Within GGA-PBEsol, TiSiP2O [Cc] is found to have an E_f of -0.93 eV atom⁻¹.
Within GGA-PBEsol, wurtzite ZnS [P63mc] (remark: without LO-TO splitting) is found to have a top zone-centre optical mode of 339 cm^-1. Experiment gives ZnS (F-43m) a highest zone-centre phonon of 278 cm⁻¹ (at 16 K, by Raman scattering).
Within GGA-PBE, a 2D sheet of InOCl is found to have an E_vac − E_CBM of 4.58 eV.
Within GGA-PBE, LaTiY2O6 [P3m1, no. 156] is found to have a V/N of 13.5 Å³/atom.
Within r2SCAN meta-GGA, AgPd6AuSn4 [P-3m1] (at 3 GPa) (remark: doubtful) is found to have a mean density of states in a window of roughly ±0.4 eV centred on EF of 0.310 states/eV per atom.
ordered Mg0.5Zn0.5O [R-3m, no. 166] was studied in GGA-PBE, where its ε(0) equals 18.2.
Within GGA-PBEsol, Cs5RbF6 [P-3m1, no. 164] is found to have a stiffness matrix element C13 of 20.56 GPa, a stiffness matrix element C33 of 36.84 GPa and a stiffness matrix element C44 of 14.64 GPa.
Within PBE+D3(BJ), NbPBr [P-6m2, no. 187] is found to have a crystallographic density Dx of 5.834 g cm⁻³, a mean distance to the closest neighbouring atom of 2.583 angstrom, an a-axis length of 3.264 angstrom, a c-axis lattice parameter of 12.57 angstrom and a ⟨dNN⟩ (Nb site, 6-fold coordination) of 2.583 angstrom.
Within GGA-PBE, PdPtNi2 [Pmm2, no. 25] is found to have a mean density of states in a window of roughly ±0.2 eV centred on EF of 1.757 states/eV per atom, a Fermi velocity averaged over the Fermi surface of 1.997 10⁵ m/s, a spin polarization around the Fermi energy of -76.47 % and a maximum local spin moment of 0.869 Bohr magnetons.
Within EAM (force field), MgAgCu [Imma] (+1% uniaxial strain along [010]) is found to have a strain-induced change in total energy of 0.395 meV/atom and a σ_uniaxial (tensile > 0) of 0.723 GPa.
A 2D sheet of VS2 (biaxially strained in plane by +3%) was studied in GGA-PBE, where its mean distance to the closest neighbouring atom equals 2.400 angstrom, its thickness t measured between outermost atomic centres equals 2.946 angstrom, its distance from vanadium to the closest atom in its first coordination shell equals 2.400 angstrom and its distance from vanadium to the furthest atom in its first coordination sphere equals 2.400 angstrom.
SeS2 [C2, no. 5] ((010) plane strained biaxially by +1%) was studied in PBE+D3(BJ), where its ε(0) equals 10.0.
Within PET-OMat-S (machine-learned potential), rock-salt HfC [Fm-3m] (-3% biaxial strain in the (001) plane, other dimensions held) (remark: without LO-TO splitting) is found to have a top zone-centre optical mode of 472 cm^-1.
Ga3PAsSb [Cm] was studied in HSEsol, where its calculated band gap equals 0.86 eV.
Within GGA-PBE, NbRu2Al [Fm-3m] is found to have a mean density of states in a window of roughly ±0.2 eV centred on EF of 0.072 states/eV per atom.
Within GLLB-SC, ordered Hf0.5Zr0.5O2 [P-4m2, no. 115] (remark: doubtful) is found to have a hole effective mass mh* harmonically averaged over directions of 1.613 m0.
Hf2Ir3Pt3B2 [P4mm] was studied in r2SCAN meta-GGA, where its mean density of states in a window of roughly ±0.2 eV centred on EF equals 0.358 states/eV per atom.
zinc-blende InSb [F-43m] was studied in revTPSS, where its V/N equals 35.1 Å³/atom. In the lab, it shows a volume of 34.12 Å³/atom (diffraction).
TiSi5N8 [I-4] was studied in GFN1-xTB (tight binding), where its V/N equals 10.4 Å³/atom.
Hf4CrN5 [I4/m, no. 87] was studied in SevenNet-l3i5 (machine-learned potential), where its V/N equals 11.4 Å³/atom.
Within r2SCAN meta-GGA, rock-salt VC (remark: without LO-TO splitting) is found to have a top zone-centre optical mode of 534 cm^-1.
Within HSE06@PBE, CO2 [P42/mnm, no. 136] is found to have a calculated minimum direct energy gap of 2.704 eV.
Within r2SCAN meta-GGA, Pd5B [I4/mmm, no. 139] is found to have a mean density of states in a window of roughly ±0.2 eV centred on EF of 0.672 states/eV per atom.
Si3Sb4 [P63/m, no. 176] was studied in PET-OMAD-S (machine-learned potential), where its E_f equals 0.39 eV atom⁻¹.
ordered W0.5Mo0.5 [Cmme, no. 67] was studied in revPBE, where its mean density of states in a window of roughly ±0.2 eV centred on EF equals 0.552 states/eV per atom and its Fermi velocity averaged over the Fermi surface equals 7.213 10⁵ m/s.
MgMnF4 [Cmmm, no. 65] was studied in GGA-PBEsol, where its V/N equals 12.0 Å³/atom.
CoAgCu3 [I4mm, no. 107] was studied in EAM (force field) (remark: without LO-TO splitting), where its top zone-centre optical mode equals 260 cm^-1.
Within GGA-PBEsol, SrHCl [P63/mmc, no. 194] is found to have a min. optical phonon freq. at Γ (imag. as negative) of 82.84 cm^-1.
Within PBE+U, SrBi2Cr2O7 [C2, no. 5] is found to have a calculated E_CBM − E_VBM over the mesh k-points only (may exceed the true Eg, taken as 0 if below 0.1 eV) of 1.90 eV.
Within PET-OMat-S (machine-learned potential), K2Hg3Ge2Te8 [C2, no. 5] is found to have an E_f of -0.33 eV atom⁻¹.
ScSbSe2Te [P2/m, no. 10] was studied in rev-vdW-DF2, where its effective mass of electrons equals 0.39 m0.
Within PET-OMat-S (machine-learned potential), ScP [Fm-3m, no. 225] (at a pressure of 16 GPa) is found to have a V/N of 16.4 Å³/atom. When ScP (Fm-3m) at ambient pressure is measured, the volume is 18.74 Å³/atom (diffraction).